Computed values

Q: What does r2SCAN+D3(BJ)-ATM give for In2 N4 Sc1 Y1 (P4mm)?
A: The theoretical bandgap is 1.00 eV.

Task: estimate the r²SCAN result for Ge1 O8 Si2 Sn1 (C2/m).
Answer: harmonic average of the effective mass of holes over crystal directions 1.328 m_0, G_H 160.9 GPa, aggregate Young's modulus Y (VRH) 403.1 GPa, Voigt-Reuss-Hill Poisson ratio ν_VRH 0.253 and v_L (polycrystal) 9.274 km/s

Q: What does GGA-PBEsol give for Al1 As4 B1 In2 (Amm2) (biaxially strained by +1.5% in the (001) plane)?
A: The theoretical bandgap is 0.00 eV.

Task: estimate the GGA-PBEsol result for LiIO3 (Pmn21).
Answer: static dielectric constant 9.5
Measurements on LiIO3 (P63) find a static permittivity of 6.6 (for longitudinal-wave transducer element).

Task: estimate the PET-OMAD-S (machine-learned potential) result for InScGaAl2N5 (Cm).
Answer: isotropic aggregate V_S 3.800 km/s and Debye characteristic temperature from elastic data 549.2 K

Task: estimate the GGA-PBEsol result for Lu2 O4 Zn1 (Fd-3m).
Answer: average volume per atom 13.3 Å³/atom

Q: What does GFN1-xTB (tight binding) give for B4 P3 Sb1 (P3m1) (-0.5% axial strain in the [1-100] direction) (remark: without LO-TO splitting)?
A: The highest phonon wavenumber at q = 0 (without LO–TO splitting) is 785 cm-1.

Task: estimate the WC result for Pt4 Ta1 (I4/m).
Answer: density of states N(E) averaged over approximately E_F ± 0.4 eV 0.990 states/eV per atom

Task: estimate the GGA-PBEsol result for H6 Pd1 Pt1 (R-3) (biaxially strained by +0.8% in the (10-10) plane).
Answer: lowest zone-center optical phonon frequency (negative if imaginary) 103.4 cm-1

Task: estimate the GGA-PBEsol result for Ir1 K1 Te2 (P-3m1) (remark: doubtful).
Answer: harmonic average of the effective mass of holes over crystal directions 1.139 m_0

Q: What does MACE-MPA-0 (machine-learned potential) give for Ag2 Al2 O3 S1 (Pc)?
A: The G_H is 24.24 GPa, the aggregate Young's modulus Y (VRH) is 65.48 GPa, the highest Gamma-point phonon wavenumber of the calculated cell is 848.3 cm-1, the mixing energy relative to AgAlO2 and AgAlS2 in the Pna21 structure is -3.563 meV atom⁻¹, the Voigt-Reuss-Hill Poisson ratio ν_VRH is 0.351 and the v_L (polycrystal) is 4.665 km/s.

Task: estimate the GGA-PBEsol result for Cr4 Ga2 Ta1 V1 (I4/mmm) (remark: doubtful).
Answer: net magnetization 0.51 Bohr magnetons per atom

Q: What does r²SCAN give for ordered Hg0.6Mg0.4Se (R3m)?
A: The average volume per atom is 28.2 Å³/atom.

Q: What does PET-OMAD-S (machine-learned potential) give for Hg2Zn3S2Se3 (R3m)?
A: The incompressibility is 60 GPa.

Task: estimate the MACE-MPA-0 (machine-learned potential) result for LaAuO2 (R-3m) (+1.5% biaxial strain in the (0001) plane, other dimensions held).
Answer: E_strained − E_unstrained 5.154 meV atom⁻¹ and mean in-plane stress σ_∥ (positive = tensile) 2.719 GPa

Q: What does SevenNet-l3i5+D3(BJ) (machine-learned potential) give for BiTeF (P3m1)?
A: The E_form is -1.17 eV/atom.

Q: What does r²SCAN give for ZrHfRu2 (P4/mmm) (on the lattice of ZrTaRu2)?
A: The average nearest-neighbour interatomic distance is 2.774 Å and the avg. NN distance at the Hf site (8 neighbors) is 2.768 Å.

Q: What does HSE give for ordered Sn0.125Ge0.625Si0.25 (Cmm2) (+4.5% biaxial (001) strain at constant perpendicular cell length)?
A: The E_strained − E_unstrained is 45.79 meV atom⁻¹ and the mean in-plane stress σ_∥ (positive = tensile) is 6.220 GPa.

Task: estimate the HSE result for Cr2MoVN4 (P3m1).
Answer: E_form -0.36 eV/atom

Q: What does B3LYP give for Cd2 Mg1 Te6 Zn3 (P3m1)?
A: The theoretical minimum direct band gap is 1.839 eV.

Task: estimate the HSE12s result for Ba1 Ge1 N1 (R-3m).
Answer: theoretical bandgap 0.00 eV

Task: estimate the r²SCAN result for Ge1 O4 Zn2 (I-42m) (remark: without LO-TO splitting).
Answer: highest phonon wavenumber at q = 0 (without LO–TO splitting) 757 cm-1
In experiments on Ge1 O4 Zn2 (R-3), the highest zone-centre phonon is 802 cm⁻¹ (micro-Raman).

Q: What does LAK give for Mo1 N4 Ti2 V1 (P3m1)?
A: The net magnetization is 0.22 Bohr magnetons per atom.

Task: estimate the GGA-PBEsol result for Mg2Hf2GeO8 (C2).
Answer: E_form -2.76 eV/atom